DFT results

| compound | space group | system | method | remark | result | observed |
|---|---|---|---|---|---|---|
| S2 Zr1 | - | 2D sheet | DFT-LDA | - | ionization potential (IP) 6.5 eV | - |
| Nb1 Si6 W2 | No. 21 | uniaxial [100] strain of +2% | GGA-PBEsol | - | atomic volume 14 Å³/atom | - |
| B4 Co1 Fe3 | No. 44 | - | GGA-PBEsol | - | unit-cell edge length a 2.893 angstrom; cell parameter along the b axis 2.915 angstrom; c-axis lattice parameter 14.71 angstrom; theoretical density 7.222 g/cm3; average distance from each atom to its closest neighbor 1.949 angstrom | - |
| ordered GaAs₀.₈Sb₀.₂ | No. 8 | uniaxial [010] strain of +1.5% | GGA-PBEsol | - | E_strain 1.699 meV/atom; applied uniaxial stress (σ > 0 for tension) 1.493 GPa | - |
| Sr2TiRuO6 | I4/m | +1.6% biaxial strain in the (001) plane | GGA-PBE | - | strain perpendicular to the (001) plane -1.110 % | - |
| TiPd2Mg | P4/mmm | - | GGA-PBE | - | Fermi-surface average of vF 3.144 10⁵ m/s | - |
| Li1 O6 Os2 Rb2 | No. 148 | - | DFT-LDA | - | largest local spin magnetic moment μ_spin 0.340 μ_B | - |
| Al2 As3 Ga3 Sb2 | No. 44 | - | PET-MAD-S 1.6 (machine-learned potential) | - | shear modulus (VRH average) 35.75 GPa; E_VRH 89.18 GPa; ν (Hill average) 0.247; empirically estimated Vickers hardness 5.398 GPa; longitudinal wave velocity of the polycrystalline aggregate 4.698 km s⁻¹; aggregate shear-wave velocity VS 2.722 km s⁻¹ | - |
| Ga2 Ge2 Te5 | No. 164 | - | rev-vdW-DF2 | - | unit-cell edge length a 4.131 angstrom; c-axis lattice parameter 16.51 angstrom; theoretical density 6.280 g/cm3; average distance from each atom to its closest neighbor 2.843 angstrom | - |
| Al2 Cu4 Ni1 | No. 160 | +2.25% biaxial strain parallel to (0001), zero out-of-plane strain | PET-OMat-S (machine-learned potential) | - | E_strain 10.67 meV/atom; avg. in-plane stress (+ = tension) 5.706 GPa | - |
| Cd1 Cu2 Ge1 O4 | No. 164 | - | r²SCAN | - | magnetic moment 0.1 μB per atom | - |
| Bi2 Ge1 Te4 | No. 166 | under biaxial strain of -3% in the (0001) plane | optB88-vdW | - | lowest ω_opt(Γ) (< 0 if imaginary) 30.15 1/cm | - |
| HgF2 | Fm-3m | at 2.5 GPa | GGA-PBEsol | - | unit-cell edge length a 5.506 angstrom; theoretical density 9.492 g/cm3; average distance from each atom to its closest neighbor 2.384 angstrom; smallest first-neighbour distance of fluorine 2.384 angstrom; d_max from F to its first coordination shell 2.384 angstrom; ΔV/V0 -2.257 % | HgF2 (fluorite type (C1), Fm-3m) at ambient pressure: a = 5.55 Å |
| β-Si₃N₄ | No. 176 | initial space group P63/m | HSE06@PBE | - | calculated direct band gap 6.032 eV | Si3N4 (c (cubic), Fd-3m): band gap = 4.8 eV |
| Pt3 S1 Se4 Te1 | - | 2D sheet | GGA-PBEsol | - | unit-cell edge length a 3.710 angstrom; cell parameter along the b axis 19.27 angstrom; average distance from each atom to its closest neighbor 2.477 angstrom; vertical height h between the lowest and highest atoms 2.934 angstrom; smallest first-neighbour distance of platinum 2.393 angstrom; d_max from Pt to its first coordination shell 2.637 angstrom | - |
| HfSi3C2Ge2 | P3m1 | at 4 GPa | PW91 | - | average DOS within approximately ±0.2 eV of the Fermi level 0.261 states/eV per atom | - |
| C1 Ca2 Hg2 Te1 | No. 174 | - | GGA-PBE | - | atomic volume 25 Å³/atom | - |
| Ge1 In1 O7 Sc1 Si1 | No. 1 | - | GGA-PBEsol | - | calculated direct band gap 3.313 eV | - |
| F2 Hf1 N2 Zr1 | No. 115 | uniaxial [110] strain of +1% | GGA-PBE | - | atomic volume 12 Å³/atom | - |
| wurtzite ZnO | P63mc | +0.75% uniaxial strain along [11-20] | PET-OMat-S+D3(BJ) (machine-learned potential) | - | atomic volume 12 Å³/atom | unstrained ZnO (P63mc): volume = 11.90 Å³/atom (298 K, diffraction) |
| ScInO3 | P63/mmc | - | GGA-PBE | - | formation energy per atom -2.5 eV per atom | - |
| NaBiTi2O6 | R3 | - | GGA-PBE | - | static relative permittivity 74 | Bi0.5Na0.5TiO3 (alloy, rhombohedral perovskite, R3c): static permittivity = 525 (ceramic, at 1 MHz) |
| O3-NaCoO2 | R-3m | - | GW (G0W0 from PBE) | - | calculated band gap 1.7 eV | - |
| HfWVC3 | P-3m1 | P-3m1 order with 33% unlike pairs | r2SCAN+SOC | - | average DOS within approximately ±0.4 eV of the Fermi level 0.445 states/eV per atom | - |
| Co1 Fe1 Mn1 Si1 | No. 82 | - | GGA-PBE | - | magnetic moment 1.5 μB per atom | Co1 Fe1 Mn1 Si1 (F-43m): saturation moment per atom = 0.8825 μB (single crystal, 50 K, magnetometry) |
| Cu1 Hf1 Se1 Te1 | No. 160 | at 8 GPa | GGA-PBEsol | - | average DOS within approximately ±0.2 eV of the Fermi level 0.526 states/eV per atom; Fermi-surface average of vF 4.895 10⁵ m/s | - |
| ordered Ge₀.₅Si₀.₅O₂ | No. 216 | - | GGA-PBE | doubtful | harmonic average of the effective mass of holes over crystal directions 1.742 m_0 | - |
| Ba1 Hf1 O6 Pb1 Zr1 | No. 99 | at 5 GPa | r²SCAN | - | atomic volume 14 Å³/atom | - |
| As2 O3 | No. 56 | - | GGA-PBE | - | atomic volume 17 Å³/atom | As2 O3 (P21/c): volume = 16.56 Å³/atom (diffraction) |
| RbO4Cl | F-43m | +1.2% biaxial strain in the (001) plane | PBE0@PBE | - | calculated direct band gap 7.751 eV | - |
| wurtzite AlN | No. 186 | - | r²SCAN | without LO-TO splitting | highest phonon wavenumber at q = 0 (without LO–TO splitting) 743 1/cm | AlN (F-43m): highest zone-centre phonon = 646 cm⁻¹ (film, infrared spectroscopic ellipsometry) |
| ordered AlAs₀.₅Sb₀.₅ | No. 156 | - | PET-MAD-S 1.6 (machine-learned potential) | - | formation energy per atom -0.4 eV per atom | - |